Compound	Symmetry	Case	Functional	Result	measured
BaSrTeBr2	P2/m	-	PBEsol+D3	volume per atom 36 Å³ per atom	-
AuRh	I4$_{1}$/amd	at the lattice parameters of RhPt	r2SCAN+D3(BJ)	DOS within ~0.2 eV of E$_{F}$ 0.709 states/eV per atom; average Fermi velocity 4.393 10⁵ m/s; spin polarization P close to the Fermi level -39.41 %; maximum site-projected spin moment 0.955 μB	-
SnHfSi2O8	P2/m	-	DFT-PBEsol	ε(0) 17	-
InZnNiTi	F$\bar{4}$3m	-	DFT-r2SCAN	lowest Γ-point phonon frequency excluding acoustic modes (imaginary reported as negative) 124.7 cm-1	-
GaZn$_{2}$Sc$_{3}$	P4/mmm	-	DFT-PBEsol	heat of formation -0.5 eV per atom	-
LaCsTe$_{2}$	R3m	-2.4% strain applied along the [11$\bar{2}$0] axis	DFT-r2SCAN	E(ε) − E(0) 2.746 meV/atom; σ (uniaxial, tension positive) -0.839 GPa	-
CdMg$_{2}$BN$_{3}$	P6$_{3}$/mmc	at the lattice parameters of Mg$_{2}$ZnBN$_{3}$	DFT-HSE06	calculated energy gap 0.5 eV	-
post-perovskite MgGeO3	Cmcm	-	DFT-HSE06	calculated energy gap 4.8 eV	MgGeO3 (Pbca): optical gap 5.68 eV (polycrystal, 295 K, diffuse reflectance)